Simulation summary

TiMoB in #63 by r²SCAN → volume 12.2 Å³/atom
W6Fe6C in Fd-3m by r²SCAN → volume 12.9 Å³/atom; vs experiment: volume = 12.56 Å³/atom (diffraction)
Sr2RhC2 in #164 by r²SCAN → volume 20.9 Å³/atom
BaSi6N8 in #44 by r²SCAN+rVV10 → volume 11.9 Å³/atom
In3Se4 in #166 by r²SCAN+rVV10 → volume 25.2 Å³/atom
ZnAl2GeN4 in Pmn21 by r²SCAN → volume 10.9 Å³/atom
SiSe2 (silicon diselenide) in #122 by HSE06+D3 → volume 24.2 Å³/atom; vs experiment: SiSe2 (Ibam): volume = 28.25 Å³/atom (diffraction)
CsSi3As3 in #55 by r²SCAN → volume 28.0 Å³/atom
Y8C3N in #166 by r²SCAN → volume 22.6 Å³/atom
Y2Co2I in P63/mmc by r²SCAN → volume 23.5 Å³/atom
HgZrS2 in #166 by rev-vdW-DF2 → volume 24.9 Å³/atom
Ni5SnSe2 in #139 by GGA-PBEsol → volume 15.0 Å³/atom
La2YIr in #62 by GGA-PBEsol → volume 28.5 Å³/atom
Li2Sn2Se3 in C2/c by r²SCAN → volume 25.2 Å³/atom
Cd5OSe4 in #119 by r²SCAN → volume 25.6 Å³/atom
SmPd2Al3 in #191 by r²SCAN → volume 17.8 Å³/atom; vs experiment: volume = 17.76 Å³/atom (diffraction)
LaNi4Rh in Cmmm by r²SCAN → volume 14.7 Å³/atom
Ca2CuGe2 in #12 by r²SCAN → volume 21.2 Å³/atom
YCr2SbO8 in #4 by r²SCAN+U → volume 13.6 Å³/atom
ZrTi2Sb in #63 by GGA-PBEsol → volume 19.2 Å³/atom
Sr6YMn(BO3)6 in P-1 by r²SCAN+U → volume 12.3 Å³/atom
ScAgAl2 in P4/mmm by r²SCAN → volume 17.6 Å³/atom
ScCrBr6 in #163 by r²SCAN+U+rVV10 → volume 28.5 Å³/atom
BaW4O12 in P6/mmm by r²SCAN → volume 14.2 Å³/atom